the (11-20) InAlPSb surface in R3m, no. 160 (4.3 Å film) was studied in PBE, where its computed E_g^dir equals 1.807 eV.
Within LDA, the (11-20) surface of wurtzite AlP in P63mc (3.9 Å film) is found to have an E_surf of 0.87 J/m2.
The (11-20) surface of GeS in R3m (3.8 Å film) was studied in PBE, where its ionization energy equals 5.11 eV. As measured, GeS (orthorhombic (GeS-type, Pnma)) has an ionisation energy of 5.7 eV (photoemission).
the (100) TiGeSi surface in Fdd2, no. 43 (3.7 Å film) was studied in LDA, where its DOS near E_F (about ±0.2 eV) equals 0.650 states/eV per atom.
An atomically thin sheet of HfSSe in P21/m, no. 11 (1 layer) was studied in rev-vdW-DF2 (remark: doubtful), where its effective mass of electrons equals 0.40 m0.
Within PBEsol, the (001) B20 MnSi surface in P213, no. 198 (6.7 Å film) is found to have a DOS near E_F (about ±0.2 eV) of 0.603 states/eV per atom, a spin polarisation in the vicinity of the Fermi level of -38.20 % and a largest single-site spin moment (m_max) of 2.698 Bohr magnetons.
A neutral O vacancy (V_O) (next to 2 Ga and 1 Ge) in alpha-Ga4GeO8 (26-atom cell, from the pure elements) was studied in PBE, where its ΔE_f equals 4.30 eV.
Within PBEsol, the (100) surface of Cd3Hg2Te5 in I-4m2 (9.2 Å film) is found to have an ionization energy of 5.10 eV.
An atomically thin sheet of brucite MgH2O2 in P-3m1, no. 164 (2 layers) was studied in PBE0@PBE, where its ionization energy equals 6.22 eV.
hcp Cu in P63/mmc, no. 194 (under -1.2% of biaxial strain in the (0001) plane) was studied in LDA (VWN) (remark: doubtful), where its DOS near E_F (about ±0.4 eV) equals 0.314 states/eV per atom.
scandium aluminum indium nitride (ScAl2InN4) in Cm, no. 8 was studied in PBE (remark: doubtful), where its Θ_D (elastic) equals 656.3 K.
An As substitutional on C (As_C) in 2H-SiC (1 in 24) was studied in r2SCAN, where its computed largest energy gap near the Fermi level equals 2.348 eV and its computed ε(lowest unoccupied) − ε(highest occupied) equals 0.000 eV. Experimentally, undoped SiC (2H, P63mc) has a band gap of 3.2 eV.
A Zr substitutional on Hf (Zr_Hf) in rock-salt HfC (1 in 16) was studied in PET-OMat-S (machine-learned potential), where its energy of substitution equals 0.20 eV.
Within HSE06@PBE, Li8SeS3 in Pm-3m, no. 221 is found to have a computed largest energy gap near the Fermi level of 3.992 eV and a computed ε(lowest unoccupied) − ε(highest occupied) of 3.992 eV.
Within PBE, Li4CdP2 in R-3m is found to have a C13 of 10.24 GPa, a C33 of 98.50 GPa, a C44 of 6.19 GPa and a VRH Poisson's ratio of 0.282.
A neutral Sc vacancy (V_Sc) in scandium gallium nitride (ScGaN2) in R-3m, no. 166 (28-atom cell) was studied in PBE (remark: doubtful), where its net magnetic moment of the simulation cell (spin only) equals 0.259 Bohr magnetons and its largest single-site spin moment (m_max) equals 0.027 Bohr magnetons.
Bi3SbSe3Te3 in Cm, no. 8 was studied in PBE (remark: doubtful: the gap is so narrow that the bands may be crossed or inverted), where its computed band-gap energy equals 0.14 eV.
The (10-10) surface plane of Mg2Sn intermetallic in P-62m, no. 189 (14.6 Å film) was studied in AM05, where its DOS near E_F (about ±0.2 eV) equals 0.452 states/eV per atom.
Within PBEsol, a neutral Se self-interstitial (Se_i) in Sn2S3Se in P-1, no. 2 (24-atom cell, from the pure elements) (remark: doubtful: it includes the strain energy of another functional's geometry) is found to have a ΔE_f of 1.62 eV.
A P substitutional on O (P_O) in antiperovskite Ca3SnO in Pm-3m, no. 221 (1 in 7) was studied in SevenNet-0 (machine-learned potential), where its energy of substitution equals 4.74 eV.
Within PW91, a (10-10)-oriented slab of titanium molybdenum nitride (TiMoN2) (about 7 Å thick, with C for the outermost N) is found to have a workfunction of 4.45 eV.
A Cu substitutional on Ni (Cu_Ni) (site 2 of 2) in cobalt nickel silicide (CoNi3Si8) in Pmmm, no. 47 (1 in 6) was studied in LDA, where its a equals 3.803 Å, its b lattice parameter equals 5.343 Å, its cell length c equals 7.563 Å, its average bond length at the dopant site (8 nearest neighbors) equals 2.364 Å and its relative change in mean atomic volume equals 1.710 %.
Within r2SCAN, rhombohedral B4C in R-3m, no. 166 is found to have a computed largest energy gap near the Fermi level of 1.786 eV and a computed ε(lowest unoccupied) − ε(highest occupied) of 1.786 eV. When it is measured, the band gap is 2.1 eV (rhombohedral, 298 K, listed as direct).
Within optB88-vdW, a neutral As vacancy (V_As) (7-fold site) in calcium indium arsenide (Ca3In2As4) in Pnnm, no. 58 (36-atom cell, from the pure elements) (remark: doubtful: it includes the strain energy of another functional's geometry) is found to have a ΔE_f of 1.76 eV.
Within PBEsol, the (100) surface plane of cesium chromium chloride (CsCrCl3) in C2/m, no. 12 (18.6 Å film) (remark: not the ground state) is found to have an ionization energy of 3.09 eV.
Within PBEsol, iron boride (FeB) in Pnma, no. 62 is found to have an a of 5.315 Å, a b lattice parameter of 2.941 Å, a cell length c of 3.958 Å, a mass per unit volume of 7.157 g/cc, a mean nearest-neighbor separation of 1.955 Å and a minimum nearest-neighbour distance of 1.793 Å. As measured, it has a = 5.505 Å (powder XRD, on the paper's own axes) and a density of 6.75 g/cm³.
Within MACE-MPA-0 (machine-learned potential), Ti2V2CN in C2/m, no. 12 is found to have a V/N of 11.8 Å^3/atom.
The (010) surface plane of cadmium manganese sulfide (Cd2MnS3) in Imm2, no. 44 (6.0 Å film) was studied in PBE, where its net spin moment equals 0.83 μB/atom.
A neutral Ni-on-P antisite defect (Ni_P) in NiSi3P4 in I-42m, no. 121 (32-atom cell) was studied in PBEsol, where its average outward displacement of the defect's nearest neighbors equals -0.038 Å and its maximum change in position of a host atom equals 0.479 Å.
A neutral Be vacancy (site 2 of 3) in Be3Cu in C2/m (24-atom cell, Cu-rich) was studied in PET-OMat-S (machine-learned potential), where its ΔE_f equals 0.64 eV.
magnesium cadmium mercury oxide (MgCd2Hg3O6) in Cm, no. 8 was studied in SevenNet-l3i5 (machine-learned potential), where its Θ_D (elastic) equals 179.1 K.
the (11-20) Al2PAs surface in R3m, no. 160 (9.9 Å film) was studied in r2SCAN, where its ionization energy equals 5.77 eV.